Computed values

PBEsol run on MgAl2 [#70], substitutional zinc impurity at the aluminum site (next to 8 Al and 4 Mg), 1 out of 16 finished: substitution energy = -0.02 eV
HSE06 run on SrCu3Si2 [#194], (10-10) slab, slab thickness = 3.5 Å (remark: doubtful) finished: electron work function = 3.46 eV
PET-OMat-S (machine-learned potential) run on Co2NiAgAl4 [#65] finished: mean atomic volume = 12.9 Å³ per atom
r2SCAN+D3(BJ)-ATM run on Cs2TlRuF6 [#225] finished: mean atomic volume = 19.8 Å³ per atom
vdW-DF3-opt1 run on Sn3Si11C2 [P3m1], P substituting for Si (site 10 of 11), 9.09% P finished: density of states within about 0.4 eV of the Fermi energy = 0.214 states/eV per atom
r2SCAN+rVV10 run on palladium(III) oxide [#65], neutral carbon at an interstitial site, palladium-rich, 30 atoms/cell (remark: doubtful: it includes the strain energy of another functional's geometry) finished: defect formation enthalpy ΔHf = 1.76 eV
PBEsol run on Ca3Ni2Ga3 [#2] finished: density of states within about 0.4 eV of the Fermi energy = 0.513 states/eV per atom
HSEsol run on SiSn [Pnnm], (100) surface, 12.0 Å film, hydrogen-capped finished: conduction band minimum below the vacuum level = 3.44 eV
HSE06 run on molybdenum phosphide [#109] finished: theoretical VBM–CBM gap = 0.00 eV; vs experiment: MoP (P-6m2): band gap = 0 eV (a metal, no gap)
r2SCAN+SOC run on Ta2NbN3 [#194], substitutional lead impurity at the tantalum site, 1 out of 16 finished: density of states within about 0.4 eV of the Fermi energy = 0.261 states/eV per atom
HSE06 run on CdSiPAs [#9] finished: minimum atomic pair distance r_min = 2.260 Å
r2SCAN+D3(BJ)-ATM run on Au2CuAg3In8 [#1] finished: density of states within about 0.4 eV of the Fermi energy = 0.365 states/eV per atom
LDA run on RuIr3 [P63/mmc] finished: density of states within about 0.2 eV of the Fermi energy = 1.091 states/eV per atom
r2SCAN+rVV10 run on TaRu2In [#123], (110) slab, slab thickness = 9.0 Å finished: specific surface energy = 2.44 J m-2
PBEsol run on RuSbS [#4] finished: mh* (harmonic average over directions) = 0.634 mₑ
r2SCAN+D3(BJ) run on Fr4ZnP2 [#166], neutral zinc-site vacancy, supercell size: 28 atoms (remark: doubtful: differences from other cells or methods may come from unequal k-meshes, smearings or other settings) finished: maximum local spin moment = 0.750 μ_B
PBEsol run on orthorhombic gadolinium aluminate finished: lattice parameter a = 5.311 Å, b-axis lattice constant = 7.427 Å, lattice constant c = 5.228 Å; vs experiment: a = 5.305, b = 7.449, c = 5.254 Å (295 K, diffraction, on the paper's own axes)
PBEsol run on YPd2Si [P63/mmc], neutral Pd interstitial, 32-atom cell, from the pure elements finished: defect formation enthalpy ΔHf = -0.33 eV
HSE06 run on CrBO4 [#82], (100) slab, slab thickness = 4.6 Å finished: specific surface energy = 0.53 J m-2
HSEsol+SOC run on Y4N2STe2 [#12] finished: theoretical VBM–CBM gap = 1.41 eV
SevenNet-l3i5 (machine-learned potential) run on Y2RuCo [#225], (110) slab, slab thickness = 11.8 Å finished: specific surface energy = 0.96 J m-2
HSEsol run on RbK4CuSb2 [#166], (10-10) slab, slab thickness = 8.5 Å finished: electron work function = 2.52 eV
r2SCAN run on V3Mo [#63], (010) slab, slab thickness = 16.8 Å finished: density of states within about 0.2 eV of the Fermi energy = 1.305 states/eV per atom
HSE06 run on Sr4Nb3O10 [#139], substitutional barium impurity at the strontium site (9-fold site), 1 out of 8 finished: substitution energy = 0.24 eV